First-principles data

Within r2SCAN+rVV10, ordered Cd$_{0.2}$Zn$_{0.8}$Te [#156] is found to have an atomic volume of 29.4 Å^3/atom.
Within r2SCAN+rVV10, CdCu$_2$SiTe$_2$Se$_2$ [#42] is found to have an atomic volume of 24.8 Å^3/atom.
CaGa2SnAs4 [I-42m] was studied in r2SCAN+rVV10, where its atomic volume equals 26.9 Å^3/atom.
Within r²SCAN, Ca2Pd3Al [R-3m] is found to have an atomic volume of 19.0 Å^3/atom.
Ni$_2$SrGe$_2$ [#139] was studied in r²SCAN, where its atomic volume equals 17.8 Å^3/atom.
ZrYN$_2$ [#166] was studied in r2SCAN+rVV10, where its atomic volume equals 13.1 Å^3/atom.
Within r²SCAN, Pd4SnSb3 [Imm2] is found to have an atomic volume of 20.4 Å^3/atom.
Ca2Bi10O17 [P1] was studied in r2SCAN+rVV10, where its atomic volume equals 16.7 Å^3/atom.
When VCdO3 (Pnma) is measured, the volume is 13.39 Å³/atom (diffraction). VCdO$_3$ [#62] was studied in r2SCAN+rVV10, where its atomic volume equals 13.2 Å^3/atom.
Within GGA-PBEsol, Hf$_3$B$_3$C [#63] is found to have an atomic volume of 11.4 Å^3/atom.
Within rev-vdW-DF2, Tc2N [P63/mmc] is found to have an atomic volume of 11.2 Å^3/atom.
trigonal yttrium oxysulfide was studied in r2SCAN+rVV10, where its atomic volume equals 16.3 Å^3/atom.
Within r²SCAN, alpha-ThSi2-type lanthanum disilicide is found to have an atomic volume of 21.9 Å^3/atom.
When CrUO4 (Pbcn) is measured, the volume is 12.09 Å³/atom (diffraction). chromium uranate (CrUO$_4$) [#60] was studied in r²SCAN, where its atomic volume equals 12.2 Å^3/atom.
Within r2SCAN+U, BiNiIO6 [P312] is found to have an atomic volume of 12.9 Å^3/atom.
Ba$_2$TeCl$_2$ [#164] was studied in r²SCAN, where its atomic volume equals 37.4 Å^3/atom.
Er2GaS [Cmcm] was studied in r2SCAN+rVV10, where its atomic volume equals 21.2 Å^3/atom.
cesium ruthenate (Cs$_2$RuO$_4$) [#62] was studied in r²SCAN, where its atomic volume equals 22.6 Å^3/atom.
Within r²SCAN, monoclinic aluminum niobate is found to have an atomic volume of 11.8 Å^3/atom.
V$_2$RhS$_4$ [#12] was studied in r²SCAN, where its atomic volume equals 16.0 Å^3/atom.
Cu$_3$PdLa$_4$ [#25] was studied in GGA-PBEsol, where its atomic volume equals 24.0 Å^3/atom.
Pd$_2$Y$_3$ [#127] was studied in r2SCAN+rVV10, where its atomic volume equals 23.8 Å^3/atom.
In the lab, InIrLi2 (Fm-3m) shows a volume of 17.01 Å³/atom (diffraction). Within r²SCAN, InIrLi$_2$ [#216] is found to have an atomic volume of 15.4 Å^3/atom.
InZn$_2$AgS$_4$ [#121] was studied in r²SCAN, where its atomic volume equals 21.9 Å^3/atom.
Within r²SCAN, Hf$_2$Ge [#140] is found to have an atomic volume of 19.1 Å^3/atom.
Within r2SCAN+rVV10, cesium fluorosulfate (CsSO$_3$F) [#14] is found to have an atomic volume of 17.9 Å^3/atom.
Ba2Mg3F10 [C2/m] was studied in r²SCAN, where its atomic volume equals 13.2 Å^3/atom.
Cd$_5$Au$_3$Rb [#63] was studied in r²SCAN, where its atomic volume equals 25.2 Å^3/atom.
GaNi$_6$Si [#225] was studied in r²SCAN, where its atomic volume equals 10.7 Å^3/atom.
As measured, InMnCu2 (Fm-3m) has a volume of 15.02 Å³/atom (diffraction). Within r²SCAN, L21 InMnCu$_2$ is found to have an atomic volume of 14.7 Å^3/atom.
Fe$_5$Rb$_{17}$O$_{16}$ [#8] was studied in r2SCAN+U, where its atomic volume equals 20.7 Å^3/atom.
Within r²SCAN, SrLi$_2$SiSe$_4$ [#121] is found to have an atomic volume of 23.7 Å^3/atom.